Computed values

Calculations on RbCu₆O₈ in Pmmm, #47 with DFT (r2SCAN) (remark: the magnetic order is undecided) yield a net moment of 0.05 μB per atom. Calculations on CeIr₃B in Cm, #8 with DFT (r2SCAN) (remark: the magnetic order is undecided) yield a net moment of 0.07 μB per atom. Calculations on MgIn₃₀TcSe₄₀S₈ in P1, #1 with r2SCAN+rVV10 yield a bulk modulus of 42 GPa. Calculations on Mg₂ScO₂(BO₃) in Pbam, #55 with DFT (r2SCAN) yield a bulk modulus of 152 GPa. With DFT (r2SCAN), we obtain for Li₄MgPd₄Ga in Cmmm, #65 a density of 6.24 g/cm³, an energy above competing phases of 36 meV/atom, a cohesive energy of 3.24 eV/atom and a states at Fermi level of 0.24 per eV per atom. Calculations on the (13-3) facet of Ga₂AlP₃ in Cc, #9 with DFT (r2SCAN) yield a surface energy of 0.96 J/m². With DFT (r2SCAN), we obtain for double perovskite Ba₂YReO₆ an energy of formation of -2.92 eV per atom. With DFT (r2SCAN), we obtain for Li₂Ni₂B in Pbam, #55 a bulk modulus of 104 GPa. With DFT (r2SCAN), we obtain for Ir2SnSb in P-6m2 a density of 13.34 g/cm³, an energy above competing phases of 27 meV/atom, a cohesive energy of 5.28 eV/atom and a states at Fermi level of 0.41 per eV per atom. Calculations on Ti₂MoFe in Fm-3m, #225 with DFT (r2SCAN) yield a shear modulus of 44 GPa and a Young's modulus of 119 GPa. Calculations on the (101) surface of Sr8Hf3Ge5O24 in I41/a with DFT (r2SCAN) (remark: may be polar) yield a surface energy of 1.34 J/m². With r2SCAN+rVV10, we obtain for monoclinic nickel tungsten oxide a largest atomic moment of 1.63 μB, a magnetisation of 0.00 T and a lead of parallel spins over the best other order of -17 meV per magnetic atom. In the lab, it shows an ordered moment of 2.25 μB (for Ni, by neutron diffraction, on a single crystal). Calculations on TeF₆ (tellurium(VI) fluoride) in R-3, #148 with r2SCAN+rVV10 yield a net moment of 0.00 μB per atom. Calculations on Ca₃MoO₆ in R-3, #148 with DFT (PBEsol) yield a net moment of 0.00 μB per atom. With a hydrogen-like model (on r2SCAN's band mass), we obtain for F_{O} in antiperovskite Ca₃SnO (remark: a hydrogen-like estimate) a defect's deepest level by HSE06, from the nearer band edge of 0.00 eV and a F's donor level below the conduction-band bottom, by HSE06 of 0.00 eV. Calculations on Ti₂InBi in P4/nmm, #129 with DFT (r2SCAN) yield an energy of formation of -0.04 eV per atom.